Simulation summary

NbMoTe4 [Cm, #8] / isotropic Eliashberg theory in PBEsol / Tc (isotropic Migdal–Eliashberg): 4.9 K
KIrB [P4/nmm, #129] / DFT (PBEsol) / volume per atom: 26 Å³/atom
Cu2GeTe2 [P-3m1, #164] / r2SCAN meta-GGA / total magnetic moment per atom: 0.0 μB/atom
La2Cu2I [P-6m2, #187] / r2SCAN meta-GGA / heat of formation: -0.7 eV/atom
K2P3 [Fmmm, #69] / an independent-particle absorption spectrum (r2SCAN+rVV10, shifted to HSE06's gap) / theoretical maximum solar cell efficiency for a film 50 nm thick: 14.0 % / optical anisotropy Δn (589 nm): 1.875 / refractive index at a wavelength of 589 nm: 3.27 / theoretical optical absorption edge minus bandgap: 0.41 eV
CsCuCd2Se3 [Ama2, #40] / the Wannier-Mott model (on r2SCAN's masses and permittivity) (remark: by the Wannier-Mott model) / theoretical exciton binding energy Eb accounted for in the optical band gap: 0.01 eV
Ba2TiO3(TeO3) [R3m] / r2SCAN meta-GGA / ρ_calc: 5.98 g/cm³ / energy above the convex hull of competing phases: 102 meV atom⁻¹ / cohesion energy: 5.46 eV/atom
Sc3CuC4 [Immm, #71] / r2SCAN meta-GGA / integrated solar absorptance A_sol of an optically flat surface: 53 % / plasmonic quality factor −ε1/ε2 at 633 nm: 0.00 / reflectance at 633 nm: 46 % / visible light transmittance of a 10 nm thick film: 45 %
KHgBr [P4/nmm, #129] / HSE06 hybrid DFT / theoretical band gap Eg: 4.2 eV
YNiSi2 [Cmcm, #63], wavelength: 633, thickness: 10 / PBEsol, from the optical spectrum / free-carrier plasma frequency ωp: 4.10 eV
CaNb2O6 (calcium metaniobate) [Pbcn, #60] / HSE06 hybrid DFT / theoretical minimum direct band gap: 5.35 eV
Li4SrGe2O7 [Cc, #9] / r2SCAN meta-GGA / low-frequency dielectric constant: 8
Ca5Si2N6 [C2/m, #12] / r2SCAN meta-GGA / volume per atom: 14 Å³/atom [lab value: volume 14.34 Å³/atom (293 K, diffraction)]
Ra2PdZrO6 [R-3m] / HSE06 hybrid DFT / theoretical band gap Eg: 3.0 eV
KMg2Cd2As3 [P-4m2, #115], element: K / PET-MAD, harmonic (on a structure that the potential relaxed and DFT didn't) / lowest Γ-point optical phonon frequency from a machine-learned potential (negative if imaginary): 51 1/cm / highest zone-centre mode wavenumber from an ML force field neglecting LO/TO splitting: 266 1/cm / MLIP-predicted frequency of the softest cell-doubling mode (negative for an unstable mode): 11 1/cm / frequency of the most unstable phonon mode with a machine-learned interatomic potential (negative, or 0 if all modes are stable): 0 1/cm / highest phonon wavenumber calculated with a machine-learning force field: 294 1/cm / average phonon frequency from a machine-learning interatomic potential: 140 1/cm
2H-molybdenum(IV) sulfide / r2SCAN+D4 / heat of formation: -1.0 eV/atom [lab value: formation enthalpy -64.96 kcal/mol]